Simulation summary

| crystal | space group | system | lab value | functional | remark | result |
|---|---|---|---|---|---|---|
| perfluoropentacene (C$_{22}$F$_{14}$) | P2$_{1}$/c, No. 14 | -2% equibiaxial strain in (010) | C22F14 (P21/c): optical gap 1.78 eV (film, spectroscopic ellipsometry) | HSE06+D3 | - | theoretical smallest direct gap 1.199 eV; energy relative to the unstrained cell 0.631 meV/atom; mean in-plane stress, positive in tension -0.459 GPa |
| Ag$_{2}$S$_{3}$Si | P2$_{1}$/c, No. 14 | uniaxial [010] strain of +1% | - | r²SCAN | - | theoretical smallest direct gap 2.008 eV |
| B$_{5}$Bi$_{2}$PSb$_{2}$ | Imm2, No. 44 | - | - | BLYP | doubtful: the gap is so narrow that the bands may be crossed or inverted | theoretical smallest direct gap 0.130 eV |
| KNaBeGeI6 | R3 | - | - | HSE06 | - | theoretical smallest direct gap 3.948 eV; hole mass (harmonic mean over directions) 2.260 m_e |
| C$_{18}$H$_{10}$Cl$_{2}$O$_{2}$S$_{2}$ | P$\bar{1}$, No. 2 | pressure: 1 GPa | C18H10Cl2O2S2 (P-1) at ambient pressure: optical gap 2.08 eV (295 K, optical spectroscopy) | HSE06+D3 | - | theoretical smallest direct gap 2.002 eV |
| CaZn5O6 | P3m1 | - | - | LAK | - | theoretical smallest direct gap 1.406 eV |
| CdHgSeTe$_{4}$Zn$_{3}$ | Pm, No. 6 | uniaxial [010] strain of +1.5% | - | HSE06 | - | theoretical smallest direct gap 0.767 eV |
| PbN3I | P21/m | - | - | r2SCANh | - | theoretical smallest direct gap 3.333 eV; median energy of the optical transitions 5.537 eV |
| Ge2H2Cl4 | P21/c | on the lattice of Si2H2Cl4 | - | HSE06+D3(BJ) | - | theoretical smallest direct gap 5.420 eV |
| AsBi$_{3}$S$_{3}$Te$_{3}$ | Pm, No. 6 | - | - | HSE06 | - | theoretical smallest direct gap 0.875 eV |
| Pb2Hf2ZrO8 | C2/m | at 10 GPa | - | WC | - | theoretical smallest direct gap 3.175 eV |
| Hf$_{4}$N$_{4}$O$_{6}$TiZr | Cm, No. 8 | pressure: 4 GPa | - | M06-2X | - | theoretical smallest direct gap 6.744 eV; median energy of the optical transitions 12.01 eV |
| Sc2TaNbO8 | Pnc2 | at 16 GPa | - | HSE06 | - | theoretical smallest direct gap 4.768 eV |
| MgHfTiO5 | Cmc21 | +1.6% biaxial strain in the (001) plane | - | GLLB-SC | - | theoretical smallest direct gap 5.399 eV |
| SSeTi | I2$_{1}$2$_{1}$2$_{1}$, No. 24 | [010] axis strained by +2%, remaining dimensions unchanged | - | r²SCAN | - | theoretical smallest direct gap 1.636 eV |
| Au$_{2}$GeHgS$_{2}$Te$_{2}$ | C2, No. 5 | at the lattice parameters of Ag$_{2}$HgGeTe$_{2}$S$_{2}$ | - | PBEsol | doubtful: the gap is so narrow that the bands may be crossed or inverted | theoretical smallest direct gap 0.154 eV |
| 15R-silicon carbide | - | uniaxial [1$\bar{1}$00] strain of -1.6% | unstrained SiC (cubic, F-43m): smallest direct gap 6.0 eV (300 K) | HSE06 | - | theoretical smallest direct gap 4.280 eV |
| C$_{15}$H$_{10}$O$_{2}$ | P$\bar{1}$, No. 2 | pressure: 3 GPa | - | rVV10 | - | theoretical smallest direct gap 1.483 eV |
| ordered GaAs$_{0.4}$Sb$_{0.6}$ | I$\bar{4}$m2, No. 119 | uniaxial [110] strain of +1.6% | - | GW (G₀W₀@r2SCAN) | - | theoretical smallest direct gap 0.857 eV |
| InGaSSe | Pmn21 | +1% biaxial strain in the (001) plane | - | HSE06@PBE | - | theoretical smallest direct gap 2.254 eV |
| TlSe-type thallium indium diselenide | - | - | smallest direct gap 1.36 eV (TlSe type, single crystal, forbidden direct transition fit, optical absorption) | PBEsol | - | theoretical smallest direct gap 0.400 eV |
| C18H18Br2N2O2 | P-1 | at 2 GPa | - | evGW@r2SCAN | - | theoretical smallest direct gap 5.976 eV |
| copper mercury indium sulfide (CuHg$_{2}$InS$_{4}$) | Cm, No. 8 | - | - | HSE03 | - | theoretical smallest direct gap 0.488 eV |
| C$_{6}$H$_{18}$Si$_{2}$Se | C2/c, No. 15 | - | - | PBE0 | - | theoretical smallest direct gap 6.283 eV |
| AsK$_{2}$Li$_{4}$Sb | Pmm2, No. 25 | +0.75% equibiaxial strain in (001) | - | PBEsol+D3(BJ) | - | theoretical smallest direct gap 0.978 eV |
| Al$_{5}$As$_{4}$Ga$_{3}$P$_{4}$ | Cm, No. 8 | - | - | LDA | - | theoretical smallest direct gap 0.420 eV |
| carbon ditelluride (CTe$_{2}$) | Pbcn, No. 60 | - | - | DD-PBE0 | - | theoretical smallest direct gap 1.857 eV |
| HfTiS3Se | Pm | - | - | HSE12 | - | theoretical smallest direct gap 1.182 eV |
| CaAlNO | Pca21 | - | - | PBEsol | - | theoretical smallest direct gap 2.296 eV |
| cesium sodium cadmium antimonide (CsNaCd$_{2}$Sb$_{2}$) | P$\bar{3}$m1, No. 164 | uniaxial [1$\bar{1}$00] strain of +1.5% | - | HSE06 | doubtful | theoretical smallest direct gap 0.334 eV |
| Cl$_{4}$H$_{2}$Si$_{2}$ | P2$_{1}$/c, No. 14 | uniaxial [001] strain of +1.5% | - | HSE06 | - | theoretical smallest direct gap 5.812 eV |
| barium bismuth oxide (BaBi$_{2}$O$_{4}$) | Fd$\bar{3}$m, No. 227 | - | - | HSE06 | - | theoretical smallest direct gap 2.296 eV |